First-principles data

We ran r2SCAN+rVV10 on cubic BaF2(110)/cubic CaO(100) and found that its ideal work of separation (W_sep) is 0.418 J/m^2, its smallest cross-interface atomic separation is 2.59 angstrom and its potential step due to the interface dipole is -0.429 eV.
We ran r2SCAN+rVV10 with HSE06 band edges on tetragonal FePt(001) on top of cubic ZnGa2O4(100) (remark: this method failed a lab check: a barrier's change between two metals on one substrate) and found that its n-type barrier height is 0.959 eV and its p-type barrier height is 3.46 eV.
We ran r2SCAN+rVV10 on a stack of two Ta2Pd3Te5 monolayers and found that its interlayer normal stiffness is 55.1 GPa/nm, its interlayer shear force constant per unit area is 18.3 GPa/nm and its interlayer gap d_gap (nucleus to nucleus) is 2.92 angstrom.
When tetragonal ZnSnP2(110)/cubic BaSe(100) is calculated with r2SCAN+rVV10, the ideal work of separation (W_sep) is 0.489 J/m^2, the smallest cross-interface atomic separation is 2.75 angstrom and the potential step due to the interface dipole is 1.63 eV.
When tetragonal TiH2(101) on top of hexagonal AlN(0001)A, fit 2 is calculated with r2SCAN+rVV10 with HSE06 band edges (remark: this method failed a lab check: a barrier's change between two metals on one substrate), the n-type barrier height is 1.80 eV and the p-type barrier height is 3.84 eV.
We ran r2SCAN+rVV10 on Im-3m Mo(110) on Fm-3m DyH2(111) and found that its ideal work of separation (W_sep) is 2.59 J/m^2, its smallest cross-interface atomic separation is 1.91 angstrom and its Φ(Mo) − Φ(DyH2) is 1.69 eV.
We ran r2SCAN on intermetallic Ta2W2Re [I4/mmm] and found that its net magnetization is 0.00 Bohr magnetons per atom.
We ran r2SCAN on AuCu3-type LuGa3 and found that its ΔH_f is -0.50 eV atom⁻¹. In experiments on LuGa3 (Pm-3m), the formation enthalpy is -209 kJ/mol (high-temperature direct synthesis calorimetry).
When α-Co2Si(100)/t-ZrO2(001) is calculated with r2SCAN+rVV10 (remark: this method failed a lab check: work of separation), the ideal work of separation (W_sep) is 2.02 J/m^2.
When Fm-3m MgO(100) on P-4m2 InGaSb2(001) [zincblende (100)] is calculated with r2SCAN+rVV10, the ideal work of separation (W_sep) is 0.429 J/m^2, the smallest cross-interface atomic separation is 1.97 angstrom and the potential step due to the interface dipole is -1.16 eV.
We ran r2SCAN on Ti2Ta2V6GaAl3C6 [P-6m2] (remark: the magnetic order is undecided) and found that its net magnetization is 0.00 Bohr magnetons per atom.
When GaAs0.0625Sb0.9375/In0.5Al0.5As on InP(001) is calculated with HSE06 + spin-orbit coupling, the conduction band lineup (In0.5Al0.5As measured from GaAs0.0625Sb0.9375) is -0.352 eV, the valence band lineup (GaAs0.0625Sb0.9375 measured from In0.5Al0.5As) is 1.09 eV, the theoretical energy gap of GaAs0.0625Sb0.9375 is 0.688 eV and the theoretical energy gap of In0.5Al0.5As is 1.43 eV.
When Ag(111) on Sc2Si2O7(111) (thortveitite structure) is calculated with r2SCAN+rVV10 with HSE06 band edges, the n-type barrier height is 2.24 eV.
When intermetallic Ti9Re7Ni2 [Cmmm] is calculated with r2SCAN, the shear elastic modulus is 88 GPa and the modulus of elasticity in tension is 233 GPa.
We ran r2SCAN on ZrNi2Be3 [Cmmm] and found that its bulk modulus is 161 GPa.
We ran r2SCAN+rVV10 with HSE06 band edges on monolayer WS2 in contact with Au(110) (remark: this method failed a lab check: a barrier's change between two contacts, against spectra) and found that its n-type barrier height is 0.621 eV and its p-type barrier height is 1.45 eV.
We ran r2SCAN+rVV10 with HSE06 band edges on the bixbyite Dy2O3(110)/SiC(110) [F-43m] interface (remark: 4f levels left out) and found that its valence band lineup (Dy2O3 measured from SiC) is -1.92 eV and its conduction band lineup (Dy2O3 measured from SiC) is 1.35 eV.
When the orthorhombic K2SO4(100)/orthorhombic Ca2SnO4(010) interface is calculated with r2SCAN+rVV10 with HSE06 band edges, the valence band lineup (K2SO4 measured from Ca2SnO4) is -1.29 eV and the conduction band lineup (K2SO4 measured from Ca2SnO4) is 1.82 eV.
We ran r2SCAN+rVV10 with HSE06 band edges on the NaCl-type LiI(110)/tetragonal Cu2HgSiTe4(110) interface, fit 3 and found that its valence band lineup (LiI measured from Cu2HgSiTe4) is -1.28 eV and its conduction band lineup (LiI measured from Cu2HgSiTe4) is 2.99 eV.
We ran LDA on a (010)-oriented intermetallic PaNi2OsBe2 surface [Cmmm] (treated as non-magnetic) and found that its surface energy γ is 2.68 J/m^2.
We ran r2SCAN on Zr3SiB5 [P-62m] and found that its weight gain in the first step of magnesium uptake is 6.8 %.
We ran r2SCAN+rVV10 on Ir(111) on AlF3(11−20) (rhombohedral trifluoride structure) (remark: this method failed a lab check: a work of adhesion's change between two substrates) and found that its separation work is 0.290 J/m^2, its work of adhesion W_ad (at most 2γ_metal) is 0.294 J/m^2 and its contact angle is 154 °.
When the GaAsSb (Sb fraction 0.9375)–In0.1875Al0.8125As0.8125Sb0.1875 heterointerface on a (001) AlAs0.375Sb0.625 substrate is calculated with HSE06 + spin-orbit coupling, the conduction band lineup (In0.1875Al0.8125As0.8125Sb0.1875 measured from GaAs0.0625Sb0.9375) is 0.0649 eV, the valence band lineup (GaAs0.0625Sb0.9375 measured from In0.1875Al0.8125As0.8125Sb0.1875) is 0.864 eV, the theoretical energy gap of GaAs0.0625Sb0.9375 is 0.638 eV and the theoretical energy gap of In0.1875Al0.8125As0.8125Sb0.1875 is 1.57 eV.
When P-3m1 MgCl2(0001) on Cmcm CaSO4(100) is calculated with r2SCAN+rVV10, the ideal work of separation (W_sep) is 0.224 J/m^2, the smallest cross-interface atomic separation is 3.18 angstrom and the potential step due to the interface dipole is -0.148 eV.
When rhombohedral Y2C(10-14)/orthorhombic Ti9Se2(100) is calculated with r2SCAN+rVV10, the ideal work of separation (W_sep) is 2.58 J/m^2, the smallest cross-interface atomic separation is 2.05 angstrom and the Φ(Y2C) − Φ(Ti9Se2) is -1.18 eV.
We ran r2SCAN+rVV10 on Pnma TiB(001) on F-43m BAs(100) and found that its smallest cross-interface atomic separation is 1.82 angstrom.
We ran r2SCAN on the (011) surface of MgZr3N [Cmcm] and found that its vacuum work function is 3.63 eV.
When the B1 MgO(100)/tetragonal AgLaOS(102) interface is calculated with r2SCAN+rVV10 with HSE06 band edges, the valence band lineup (MgO measured from AgLaOS) is -1.52 eV and the conduction band lineup (MgO measured from AgLaOS) is 2.77 eV.
When 3C-Ag(111)/SiC(110) [F-43m] is calculated with r2SCAN+rVV10, the smallest cross-interface atomic separation is 2.26 angstrom and the potential step due to the interface dipole is -0.617 eV.
When Ir(001) on top of rutile-type TiO2(101) is calculated with r2SCAN+rVV10, the interfacial distance is 1.53 angstrom.
We ran r2SCAN+rVV10 with HSE06 band edges on face-centered cubic Al(111) on top of B3 AlSb(110) (remark: this method failed a lab check: a barrier's change between two metals on one substrate) and found that its n-type barrier height is 0.921 eV and its p-type barrier height is 0.633 eV.
When cubic TiN(100)/cubic BAs(100) is calculated with r2SCAN+rVV10, the smallest cross-interface atomic separation is 1.50 angstrom and the potential step due to the interface dipole is -2.05 eV.